DFT results

formula	space group	system	functional	remark	result	experimental value
Ti2ZnN MAX phase	-	Hf-for-Ti substitution (HfTi), substituted fraction x = 1/16	BEEF-vdW	-	density of states within about 0.4 eV of the Fermi energy 0.555 states/eV per atom	-
calcium fluorotitanate	No. 166	-	optB88-vdW	-	calculated band gap Eg 4.31 eV	-
InGaAlP3(010)	No. 9	17.8 Å thick film	HSE06	-	surface energy γ 0.87 J m-2	-
Hf3Ru2Ir(101)	No. 123	9.2 Å thick film	HSE06	doubtful: it includes the strain energy of another functional's geometry	surface energy γ 2.52 J m-2	-
Y8Ge3PS4	R-3m	neutral Ge interstitial, 32-atom cell, from the pure elements	TM	doubtful: it includes the strain energy of another functional's geometry	formation enthalpy 1.74 eV	-
Mg3GaAlN4	No. 9	-	HSE06	-	unit-cell edge length a 10.02 Å; b-axis length 7.197 Å; c lattice constant 5.505 Å	-
Co2AgSn4(10-11)	No. 166	10.7 Å thick film	r²SCAN	-	surface energy γ 0.97 J m-2	-
L12 ScRh3	-	-	PBEsol	-	average volume per atom 14.5 Å3/atom	volume 14.83 Å³/atom (diffraction)
MgNiN	P4/mmm	(110) surface, 13.2 Å film	r²SCAN	doubtful	maximum site-projected spin moment 0.763 Bohr magnetons	-
Ba2Sr2SnS5	Cm	-	LDA	doubtful	reflectivity at 589 nm 16.77 %; imaginary part of the refractive index at 589 nm 0.018	-
Co5PtNi2	No. 8	-	PET-OMat-S (machine-learned potential)	-	formation energy 0.00 eV per atom	-
NbPt6Ni2(001)	No. 12	11.5 Å thick film	HSE06	-	WF 5.19 eV	-
ZrMoSi(001)	No. 62	12.3 Å thick film	HSE06	doubtful: it includes the strain energy of another functional's geometry	surface energy γ 2.67 J m-2	-
BaMnRhP2	No. 119	neutral P-on-Mn antisite defect (PMn), relative to the pure elements, supercell of 25 atoms	PBEsol	-	formation enthalpy 2.03 eV	-
SiWO5	No. 15	Bi-for-Si substitution (BiSi), substituted fraction x = 1/4	PBEsol	-	total spin magnetic moment of the cell 1 Bohr magnetons; maximum site-projected spin moment 0.183 Bohr magnetons	-
YZr5In6(001)	No. 71	6.7 Å thick film	PBEsol	-	density of states within about 0.2 eV of the Fermi energy 1.304 states/eV per atom	-
Sc3Ru2Cu	No. 123	-	PET-OMat-S (machine-learned potential)	-	K0 111 GPa	-
Fe4Se3S3	No. 155	-	LDA	doubtful: it includes the strain energy of another functional's geometry	formation energy -0.54 eV per atom	-
NbV2Mo(110)	No. 123	8.7 Å thick film	optB88-vdW	doubtful: it includes the strain energy of another functional's geometry	surface energy γ 2.54 J m-2	-
Ta2Ru	No. 139	-	PBEsol	-	average volume per atom 16.2 Å3/atom	-
dicobalt diphosphate	No. 14	neutral O vacancy (VO) (site 1 of 4), supercell size: 44 atoms	r²SCAN	not the ground state	total spin magnetic moment of the cell 24 Bohr magnetons; maximum site-projected spin moment 2.684 Bohr magnetons	-
Pd2NiSn4	R-3m	-	rMS-RPBEl	-	density of states within about 0.2 eV of the Fermi energy 0.362 states/eV per atom	-
ZrTiSe2Te2	-	As-for-Te substitution (AsTe) (site 4 of 4) in a sheet, substituted fraction x = 1/12	PET-OMAD-S (machine-learned potential)	-	substitution energy E_sub 0.98 eV	-
WAl3	No. 25	neutral W vacancy (VW), supercell size: 32 atoms	HSE06	-	density of states within about 0.4 eV of the Fermi energy 0.207 states/eV per atom	-
Nb3Si2	No. 127	Sr-for-Nb substitution (SrNb) (6-fold site), substituted fraction x = 1/18	GAM	-	density of states within about 0.4 eV of the Fermi energy 0.536 states/eV per atom	-
cubic scandium(III) fluoride	-	H-for-F substitution (HF), substituted fraction x = 1/24	vdW-DF2	-	substitution energy E_sub 5.14 eV	-
YAlCO	P63mc	neutral C vacancy, 32-atom cell	PBEsol	doubtful	total spin magnetic moment of the cell 0.254 Bohr magnetons; maximum site-projected spin moment 0.017 Bohr magnetons	-
LiBaGaP2	C2/m	(100) surface, 21.6 Å film	PBEsol	-	surface energy γ 0.94 J m-2	-
BaZrNb2O8	No. 164	-	PBEsol	-	lowest zone-center optical phonon frequency (negative if imaginary) -50.92 cm-1	-
Nb8V2Mo	C2/m	(001) surface, 10.6 Å film	PBEsol	-	WF 3.91 eV	-
VMo4Ir5	No. 123	-	HSE06	-	density of states within about 0.2 eV of the Fermi energy 0.477 states/eV per atom	-
La6Ir2PtNi	No. 146	neutral H at an interstitial site (H_i), supercell size: 30 atoms	r²SCAN	-	largest displacement magnitude among host-lattice atoms 0.121 Å	-